First-principles data

Within PBEsol, hexagonal dipalladium silicide is found to have a mean atomic volume of 13.9 Å3/atom. In the lab, it shows a volume of 13.94 Å³/atom (diffraction).
Within vdW-DF-cx, IrPtGe (F-43m) (remark: doubtful: it includes the strain energy of another functional's geometry) is found to have a ΔEf of -0.09 eV per atom.
Within PET-OMat-S+D3(BJ) (machine-learned potential), Ba2MgS2Cl2 (I4/mmm) is found to have a GH of 19.13 GPa, a Young's modulus E in the Hill approximation of 49.62 GPa, an elastic stiffness constant C11 of 79.17 GPa, an elastic stiffness constant C12 of 20.82 GPa, an elastic stiffness constant C13 of 23.44 GPa and an elastic stiffness constant C33 of 73.20 GPa.
MoRhCu4 (F-43m) was studied in HSE06, where its mean atomic volume equals 12.4 Å3/atom.
Within DSH, Ge3S5Se (Cm) (biaxially strained by +3% in the (001) plane) is found to have a theoretical bandgap of 1.33 eV.
Al3P2Sb (Cm) (lattice fixed to that of Ga3P2Sb) was studied in PET-OMAD-S (machine-learned potential) (remark: without LO-TO splitting), where its highest phonon wavenumber at q = 0 (without LO–TO splitting) equals 431 cm^-1.
HfIn3N4 (Pm-3m) was studied in PBEsol, where its lowest optical-branch frequency at the BZ center (negative for an imaginary mode) equals 102.9 cm^-1.
RbRhO2 (R-3m) was studied in SevenNet-0 (machine-learned potential), where its lowest optical-branch frequency at the BZ center (negative for an imaginary mode) equals 71.98 cm^-1.
Sr4As2N (I4/mmm) was studied in HISS, where its theoretical bandgap equals 0.00 eV.
Ag3PdNi (P2/m) was studied in HSE06 (remark: doubtful), where its mean atomic volume equals 16.1 Å3/atom.
wurtzite cadmium(II) selenide (P63mc) was studied in HSE06, where its theoretical bandgap equals 1.58 eV. As measured, CdSe (P63mc) has a band gap of 1.75 eV (hexagonal).
Within r2SCAN, Nb5AlC2 (P-6m2) is found to have a mean atomic volume of 15.0 Å3/atom.
Within SevenNet-0 (machine-learned potential), Ga4AlN4As (I-4m2) (remark: doubtful: it relaxed to a cell whose proportions differ from the given one's by over 8%) is found to have a mean atomic volume of 13.5 Å3/atom.
Within PBEsol, InNiSb (F-43m) (remark: without LO-TO splitting) is found to have a highest phonon wavenumber at q = 0 (without LO–TO splitting) of 163 cm^-1.
Within r2SCAN+rVV10, lead metastannate (PbSnO3) (C2/m) is found to have a mean atomic volume of 15.2 Å3/atom. Measurements on PbSnO3 (Fd-3m) find a volume of 15.39 Å³/atom (diffraction).
Within r2SCAN, Hf2IrSi2 (Immm) is found to have a mean atomic volume of 16.2 Å3/atom.
Within HSE06, B20 nickel monosilicide (uniaxial [001] strain of +2.4%, laterally clamped) is found to have a lowest optical-branch frequency at the BZ center (negative for an imaginary mode) of 75.73 cm^-1.
AlB2P2As (I-4m2) (+2% biaxial strain in the (001) plane, other dimensions held) was studied in PBEsol, where its E(ε) − E(0) equals 10.11 meV/atom and its mean in-plane stress σ∥ (positive = tensile) equals 5.237 GPa.
Within EV93, mercury monobromide (HgBr) (I4/mmm) (lattice fixed to that of HgCl) is found to have a theoretical Eg (direct) of 2.865 eV.
KAu2 (Imma) was studied in HISS, where its mean atomic volume equals 26.1 Å3/atom. Experiment gives KAu2 (P63/mmc) a volume of 22.34 Å³/atom (diffraction).
HfNiGe (P63mc) was studied in r2SCAN+rVV10, where its N(E) within ~0.2 eV of EF equals 0.228 states/eV per atom.
CsNaAg2Se2 (P-3m1) was studied in PET-MAD-S 1.6 (machine-learned potential), where its mean atomic volume equals 27.1 Å3/atom.
WSeTe (C2/m) was studied in SCAN, where its N(E) within ~0.2 eV of EF equals 0.224 states/eV per atom.
LuInAl2O6 (P-3m1) was studied in mBEEF, where its mean atomic volume equals 11.1 Å3/atom.